Computed values

cubic Th [Fm-3m] (face-centered cubic starting structure) was studied in LDA, where its C44 equals 64.47 GPa, its νH equals 0.231, its longitudinal acoustic velocity (polycrystalline average) equals 3.025 km s⁻¹, its transverse sound velocity vt of the polycrystalline aggregate equals 1.790 km s⁻¹ and its Debye temperature (elastic) equals 190.2 K. Experiment gives it a C44 of 47.8 GPa (single crystal, 298 K, adiabatic), a Poisson's ratio of 0.27 (polycrystal, 295 K), a longitudinal speed of sound of 2850 m/s (fcc), a transverse speed of sound of 1.574 km/s (cubic, 0 K) and a Debye temperature of 170 K (fcc).
rhombohedral ordered In0.5Ga0.5Se [R3m] was studied in PET-OMAD-S+D3(BJ) (machine-learned potential), where its C44 equals 14.67 GPa and its νH equals 0.266.
trigonal ordered Cd0.5Zn0.5Se0.5Te0.25S0.25 [P3m1] was studied in Stillinger-Weber (force field), where its C44 equals 28.59 GPa, its νH equals 0.294, its longitudinal acoustic velocity (polycrystalline average) equals 4.495 km s⁻¹, its transverse sound velocity vt of the polycrystalline aggregate equals 2.429 km s⁻¹ and its Debye temperature (elastic) equals 273.1 K.
Within SevenNet-l3i5 (machine-learned potential), FeCoCdPb [P4mm] is found to have a C44 of 19.13 GPa and a νH of 0.409.
Within SevenNet-l3i5 (machine-learned potential), rhombohedral MgCd2Zn3O6 [R3] is found to have a C44 of 27.64 GPa.
Within rigid-ion Morse (force field), tetragonal ordered Sn0.5Si0.5O2 [P-421m] is found to have a C44 of 95.49 GPa, a νH of 0.290, a longitudinal acoustic velocity (polycrystalline average) of 8.441 km s⁻¹, a transverse sound velocity vt of the polycrystalline aggregate of 4.590 km s⁻¹ and a Debye temperature (elastic) of 705.8 K.
V2CP [P4/mmm] was studied in PET-MAD-S 1.6 (machine-learned potential), where its C44 equals 69.47 GPa, its νH equals 0.299, its longitudinal acoustic velocity (polycrystalline average) equals 8.265 km s⁻¹, its transverse sound velocity vt of the polycrystalline aggregate equals 4.422 km s⁻¹ and its Debye temperature (elastic) equals 651.0 K.
Within PBEsol, Au [Fm-3m] is found to have a C44 of 38.09 GPa, a νH of 0.429, a longitudinal acoustic velocity (polycrystalline average) of 3.315 km s⁻¹, a transverse sound velocity vt of the polycrystalline aggregate of 1.166 km s⁻¹ and a Debye temperature (elastic) of 152.6 K. Experimentally, it has a C44 of 41.5 GPa (fcc, single crystal, 298 K, adiabatic), a Poisson's ratio of 0.42 (fcc), a longitudinal speed of sound of 3.24 km/s (approximate), a transverse speed of sound of 1190 m/s (fcc) and a Debye temperature of 170 K (fcc).